1. CsYIn2Cl6 (R3): HSE06 theoretical band gap 4.47 eV
2. Al3P2Sb (I-4m2), under uniaxial strain of +2% in the [001] direction: QSGW theoretical band gap 1.73 eV
3. TiRu2In (Fm-3m): LDA theoretical band gap 0.00 eV
4. Nb4Co3Ir (I4/mmm), under uniaxial strain of -1.5% in the [110] direction: HSE06 theoretical band gap 0.00 eV
5. Rb2GaH5 (I4mm), fixed Rb2AuH5 cell: HISS theoretical band gap 2.43 eV
6. Ta6PdSb (Pm-3): PBEsol theoretical band gap 0.00 eV
7. WCu6Sn (P4/mmm): r2SCAN theoretical band gap 0.00 eV
8. LiTiRhGe (F-43m), on the lattice of LiHfRhGe: HSE06 theoretical band gap 1.73 eV
9. SrCaO4 (C2), -3% biaxial strain in the (001) plane: WC theoretical band gap 2.76 eV
10. hafnium zirconate (P2/c): TPSS theoretical band gap 4.28 eV
11. NiCu4 (I4/m), (001) plane strained biaxially by +2.4%: optPBE-vdW theoretical band gap 0.00 eV; vs experimental value: unstrained Cu0.8Ni0.2 (alloy): band gap 0 eV (metallic, no gap)
12. TiSi4C5 (P3m1): SCAN+rVV10 theoretical band gap 1.21 eV
13. Mg2PbGeN4 (Pmn2_1), fixed Mg2SnGeN4 cell: HSE12s theoretical band gap 2.21 eV
14. K2NbSbO6 (Fm-3m): QSGW theoretical band gap 5.32 eV
15. stannite copper manganese tin selenide, (001) plane strained biaxially by +1%: PBEsol+DMFT theoretical band gap 0.29 eV; vs experimental value: unstrained Cu2MnSnSe4 (kesterite, I-4): band gap 0.88 eV (direct)
16. CuAu-ordered copper aluminium diselenide: HSE06+D3 theoretical band gap 2.14 eV; vs experimental value: CuAlSe2 (I-42d): band gap 2.61 eV (diffuse reflectance)
17. Ag4CuAu3Bi4 (I-42m): MS-B86bl theoretical band gap 0.00 eV
18. BaAuIn3 (I4mm), +2% (110) biaxial strain, out-of-plane dimension fixed: optPBE-vdW theoretical band gap 0.00 eV
19. Ti2IrSi5 (C222), fixed Ti2IrAl5 cell: r2SCAN theoretical band gap 0.00 eV
20. InGa5As3Sb3 (P3m1), (0001) plane strained biaxially by +0.8%: r²SCAN50 theoretical band gap 2.32 eV
21. TaNi2Cu (Pmmm), on the lattice of TaPt2Cu: HSE06 theoretical band gap 0.00 eV
22. Rh5Cd (P4/mmm), +1.2% uniaxial strain along [110]: HSE06 theoretical band gap 0.00 eV
23. SrZn4S5 (C2/m): HSE12s theoretical band gap 2.21 eV
24. Y3As2Bi (P-3m1), (0001) plane strained biaxially by +1.6%: HSE06 theoretical band gap 0.00 eV
25. CsBi2F7 (Cmmm), uniaxial [001] strain of +1.5%, laterally clamped: DD-RSH-CAM theoretical band gap 7.11 eV
26. BaTiRhP2 (F222): HSE06 theoretical band gap 0.00 eV
27. In3GaAl3As7 (R3m): PBE0-1/3+SOC theoretical band gap 1.98 eV
28. Na2CdZn3AlGaS8 (P1), fixed Ag2CdZn3AlGaS8 cell: DD-RSH-CAM theoretical band gap 4.57 eV
29. Sr4Sc4In3Ga (I4mm), -1% uniaxial strain along [110]: PBEsol theoretical band gap 0.00 eV
30. In2AlGaTe4 (Cm): DD-RSH-CAM theoretical band gap 0.94 eV
31. Rh2Al3 (P-3m1), fixed Pt2Al3 cell: LDA theoretical band gap 0.00 eV
32. zinc tungsten oxide (P2/c), uniaxial [001] strain of +2.4%, laterally clamped: GW (G0W0 from HSE06) theoretical band gap 4.90 eV